First-principles data

r2SCAN+D4 run on SbF3 (space group R-3) finished: volume = 16.9 Å3/atom [expt.: SbF3 (Ama2): volume = 16.76 Å³/atom (diffraction)]